HSE06+D3(BJ) gives a 2D slab of LaAuSTe (space group No. 166) (1 layer) (remark: doubtful) a CBM depth below vacuum of 4.8 eV. r2SCAN gives ordered Al₀.₅Ga₀.₅Ge₂Sb (space group No. 82) a bulk modulus B of 58 GPa. HSE06 predicts that TiRuCoGe (space group F-43m) has a computed bandgap of 0.0 eV. PBEsol+DMFT gives YMoO₃ (100) (space group No. 62) (8.8 Å film) (remark: not the ground state) a largest paramagnetic-state d-shell local moment at long times of 2.648 μB and a maximum instantaneous local moment of a d shell of 2.849 μB. PBEsol gives Y2Rh2In (space group Immm) (remark: without LO-TO splitting) a highest phonon wavenumber at q = 0 (without LO–TO splitting) of 200 cm^-1. PBEsol predicts that a neutral C-on-N antisite defect (next to 2 Cr and 4 Ti) in Ti₄CrCN₄ (space group No. 12) (30-atom cell) (remark: not the ground state) has a mean density of states in a window of roughly ±0.4 eV centred on E_F of 0.416 states/eV per atom, a spin polarization ratio near the Fermi energy of 0.04 %, a total spin magnetic moment of the cell of 3.988 μB and a largest on-site spin moment of 1.719 μB. r²SCAN+rVV10 predicts that Pb incorporated on the Nb sublattice in LiNbO₂ (space group No. 194) (1 in 8) (remark: doubtful: the moment doesn't fit the electron count, so bands are partly filled on this k-mesh) has a total spin magnetic moment of the cell of 0.875 μB and a largest on-site spin moment of 0.104 μB. r2SCAN predicts that TiRh (space group No. 63) has a cell volume per atom of 15 A^3/atom. When TiRh (P4/mmm) is measured, the volume is 14.95 Å³/atom (diffraction).